DFT results

crystal & space group & case & theory & remark & computed bandgap energy [eV] & experimental value \\
\hline
Sn6S2SeTe3 & C2/m, monoclinic & (010) face, 6.4 Å slab & HSE & - & 0.0 & - \\
Pt3Pd2 & I4/mmm, tetragonal & - & r2SCAN+SOC & - & 0.0 & - \\
V3Au2 & I4/mmm, tetragonal & (110) face, 6.5 Å slab & HSE & - & 0.0 & - \\
CaPtO3 & P6322, hexagonal & - & DD-RSH-CAM & - & 5.5 & - \\
ordered In0.75Ga0.25Sb & Amm2, orthorhombic & - & HSE & - & 0.3 & - \\
MoPd7 & I4/mmm, tetragonal & (100) face, 9.7 Å slab & GGA-PBEsol & - & 0.0 & - \\
ordered In0.5Al0.5Sb & R3m, rhombohedral & - & r²SCAN & - & 0.8 & - \\
CdInPS & R3m, rhombohedral & - & HSE03 & - & 1.4 & - \\
Cu2HfSSe2 & C2/m & (001) surface, 13.3 Å film & HISS & - & 1.8 & - \\
In2Al3P2As3 & Imm2, orthorhombic & (100) face, 8.1 Å slab & GGA-PBEsol & - & 1.0 & - \\
MoPt3 & I4/mmm, tetragonal & - & BLYP & - & 0.0 & - \\
Sc4SiTe3 & I4/mmm & (100) surface, 11.4 Å film & r²SCAN & - & 0.0 & - \\
YTeO & Cmce, orthorhombic & - & r²SCAN & - & 0.0 & - \\
Fe2Nb2O7 & C2/m, monoclinic & - & HSE & doubtful: the run may have ended in a false, metastable or unconverged electronic or spin state & 1.1 & - \\
MgPd3P & P21/m, monoclinic & - & vdW-DF-C09 & - & 0.0 & - \\
CaIrP & P213, cubic & (001) face, 12.3 Å slab & GGA-PBEsol & - & 0.0 & - \\
LaBiO4 & C2/c, monoclinic & (001) face, 8.3 Å slab & r2SCAN+D3(BJ)-ATM & - & 1.2 & - \\
Sn5PbSe8 & C2/m, monoclinic & - & HSE & - & 0.0 & - \\
Nb2Mo2CN3 & P2/m, monoclinic & - & HSEsol & - & 0.0 & - \\
K2LiInAs2 & Cmce, orthorhombic & (110) face, 9.9 Å slab & PBEsol+D3(BJ) & - & 0.7 & - \\
ordered PbS0.25Se0.75 & C2/m, monoclinic & (010) face, 4.3 Å slab & DFT-LDA & - & 1.4 & - \\
Mg5Cu & - & slab model of the (10-10) surface, ~9 Å thick ({11-20} of the parent hexagonal lattice) & PBEsol+D3(BJ) & - & 0.0 & - \\
Sr2P & R-3m, rhombohedral & (11-20) face, 8.9 Å slab & vdW-DF & - & 0.0 & - \\
Au3AgZn4 & R-3m, rhombohedral & (11-20) face, 6.6 Å slab & WC & - & 0.0 & - \\
SrRuSi3 & I4mm, tetragonal & (100) face, 8.4 Å slab & HSE & - & 0.0 & - \\
WRu3Al2 & - & slab model of the (110) surface, t_film ≈ 8 Å, surface ∥ parent {110}_cubic, outermost Al → Cu & HISS & - & 0.0 & - \\
PtTeSe2S2 & P1, triclinic & - & HSE06+D3(BJ) & doubtful & 0.4 & - \\
Hf2Ga2Al & Fdd2, orthorhombic & - & HSE & - & 0.0 & - \\
BaSrNCl & R3m & (11-20) surface, 15.7 Å film & optB88-vdW & - & 1.0 & - \\
LiSrSb & P4/nmm & - & HSE12 & - & 1.5 & - \\
ordered In0.6Al0.4P & I-4m2, tetragonal & - & GW (G₀W₀@PBE) & - & 1.8 & In0.6Al0.4P (alloy, P63mc): band gap 2.23 eV (nanostructure, 300 K, photoluminescence) \\
ZnPo & F-43m & (110) surface, 15.5 Å film & GGA-PBEsol & - & 0.5 & - \\